Calculated properties

crystal & symmetry & system & method & remark & result & experimental value \\
\hline
FeCo₂Pt & Cm, #8 & - & EAM (force field) & - & K0 181 GPa & - \\
W2MoO9 & Cmmm & +0.75% uniaxial strain along [001] & DFT (PBEsol) & doubtful: the gap is so narrow that the bands may be inverted & harmonic mean of the directional hole effective masses 1.866 m₀ & - \\
ordered Ga₀.₆₂₅Al₀.₃₇₅N & P3m1, #156 & uniaxial strain ε = -1% along [11̄00] & DFT (PBEsol) & - & a 3.134 Å; c 20.50 Å; density 5.124 g/cm^3; mean nearest-neighbour distance 1.913 Å; shortest Al nearest-neighbour distance 1.896 Å; longest Al–neighbour distance in the first coordination sphere 1.910 Å & - \\
AuLi3 & P4/mmm & - & DFT (PBE) & - & atomic volume 20 Å³ per atom & AuLi3 (Fm-3m): volume 15.64 Å³/atom (diffraction) \\
rutile-type SiO₂ & - & - & SevenNet-0 (machine-learned potential) & - & atomic volume 8 Å³ per atom & volume 7.77 Å³/atom (300 K, diffraction) \\
ordered Sn₀.₅GeSi₁.₅N₄ & Pm, #6 & - & DFT (PBEsol) & - & a 7.790 Å; lattice parameter b 3.045 Å; c 7.923 Å; density 4.597 g/cm^3; mean nearest-neighbour distance 1.783 Å; angle between the a and c axes of the conventional cell 117.8 ° & - \\
NiCd2ZnSe4 & Pm & - & DFT (PBEsol) & doubtful: it includes the strain energy of another functional's geometry & formation energy per atom -0.2 eV/atom & - \\
ordered In₀.₅Ga₀.₅P₀.₅Sb₀.₅ & P3m1, #156 & shear strain of +4.5% between the [11̄00] and [112̄0] directions & DFT (PBEsol) & - & mean density of states in a window of roughly ±0.2 eV centred on EF 0.185 states/eV per atom; average Fermi velocity 3.568 10⁵ m/s; energy relative to the unstrained structure 3.031 meV per atom; τ 0.818 GPa & - \\
CaMnZn & P4/nmm, #129 & - & LAK & - & total magnetic moment per atom 1.1 μB/atom & - \\
ordered Ge₀.₃₇₅Si₀.₆₂₅ & Cm, #8 & uniaxial strain ε = +2% along [100] & GFN1-xTB (tight binding) & - & atomic volume 23 Å³ per atom & - \\
Al6P2NAs3 & P31m & - & HSE06+D3(BJ) & - & computed minimum direct energy gap 1.462 eV & - \\
MgMnSe₂ & P4̄m2, #115 & - & DFT (PBE) & - & density 3.821 g/cm^3; mean nearest-neighbour distance 2.543 Å; a 4.176 Å; c 5.910 Å; avg. NN distance at the Se site (4 neighbors) 2.558 Å & - \\